* alpha-potassium tetrahydroborate (space group No. 216), under uniaxial strain of +1% in the [110] direction: r2SCAN volume per atom 12.1 Å³/atom; vs experimental value: unstrained KBH4 (P42/nmc): volume 12.01 Å³/atom (diffraction)
* cubic dimagnesium stannide: LDA volume per atom 24.7 Å³/atom; vs experimental value: volume 25.80 Å³/atom (diffraction)
* Pb3ZrNb2O9 (space group No. 123), +2% equibiaxial strain in (001): PET-OMat-S (machine-learned potential) volume per atom 14.6 Å³/atom
* NaAgHgO2 (space group I4mm), at 5 GPa: MACE-MPA-0 (machine-learned potential) volume per atom 15.2 Å³/atom
* MnFe3Pd2Pt2 (space group No. 99): PBE volume per atom 14.2 Å³/atom
* In6PAs4Sb (space group No. 156), under uniaxial strain of +2.4% in the [0001] direction: PBE volume per atom 30.5 Å³/atom
* Y2ScNb (space group No. 25): LDA volume per atom 23.7 Å³/atom
* NaCl-type neodymium monoselenide: r2SCAN volume per atom 27.2 Å³/atom; vs experimental value: volume 24.25 Å³/atom (diffraction)
* lead zirconate titanate 50/50 (space group No. 160): PBE volume per atom 13.9 Å³/atom
* LaIr5 (space group No. 191): r2SCAN volume per atom 17.8 Å³/atom; vs experimental value: volume 17.68 Å³/atom (diffraction)
* potassium tetrafluoroaurate(III) (space group No. 140): PBE volume per atom 18.6 Å³/atom; vs experimental value: volume 17.01 Å³/atom (diffraction)
* NiCu (space group No. 65): PBEsol volume per atom 10.9 Å³/atom
* rubidium chloride (space group No. 221): PBE volume per atom 32.0 Å³/atom; vs experimental value: RbCl (Fm-3m): volume 35.60 Å³/atom (diffraction)
* Ga3PAs2 (space group No. 8), under uniaxial strain of +2.4% in the [001] direction: SevenNet-l3i5 (machine-learned potential) volume per atom 22.9 Å³/atom
* cadmium(II) sulfide (space group No. 186), pressurized to 12 GPa: PET-OMat-S (machine-learned potential) volume per atom 22.4 Å³/atom; vs experimental value: CdS (F-43m) at ambient pressure: volume 24.81 Å³/atom (diffraction)
* HfMoS3 (space group No. 11): MACE-MPA-0 (machine-learned potential) volume per atom 18.1 Å³/atom
* AuSbPBr (space group P3m1), at 2 GPa: r²SCAN+D4 volume per atom 24.8 Å³/atom
* Li2ZnSnSe4 (space group No. 82): optB88-vdW volume per atom 25.4 Å³/atom; vs experimental value: Li2ZnSnSe4 (Pc): volume 24.45 Å³/atom (296 K, diffraction)
* Ge2Ga2Te5 (space group No. 164): LDA volume per atom 25.8 Å³/atom
* RhCo7 (space group No. 12), under uniaxial strain of -2% in the [001] direction: PET-OMat-S (machine-learned potential) volume per atom 11.3 Å³/atom
* palladium (space group No. 227): WC volume per atom 15.6 Å³/atom; vs experimental value: Pd (Fm-3m): volume 14.75 Å³/atom (diffraction)
* platinum monohydride (space group No. 225): PBEsol volume per atom 8.9 Å³/atom
* BaLa2ZrO6 (space group P21/c): PBEsol volume per atom 16.8 Å³/atom
* Bi2SeTe2 (space group No. 160): PET-OMAD-S+D3(BJ) (machine-learned potential) volume per atom 29.7 Å³/atom
* GaAl2BP4 (space group No. 6), +1% equibiaxial strain in (001): MACE-MPA-0 (machine-learned potential) volume per atom 18.6 Å³/atom
* In4P2AsN (space group No. 160): SevenNet-l3i5 (machine-learned potential) volume per atom 24.2 Å³/atom
* manganese metal (space group No. 229): MACE-MPA-0 (machine-learned potential) volume per atom 11.0 Å³/atom; vs experimental value: Mn (I-43m): volume 12.20 Å³/atom (diffraction)
* FeCoZnSi (space group No. 216), pressurized to 6 GPa: PBE volume per atom 11.7 Å³/atom
* Al5NP2As2 (space group No. 160): PBEsol volume per atom 19.2 Å³/atom
* SnHfO4 (space group No. 65): CHGNet 0.3.0 (machine-learned potential) volume per atom 12.7 Å³/atom
* antifluorite dipotassium selenide: PET-MAD-S 1.6 (machine-learned potential) volume per atom 37.5 Å³/atom; vs experimental value: volume 37.69 Å³/atom (diffraction)
* TiZrO4 (space group No. 65): PBE+U volume per atom 12.0 Å³/atom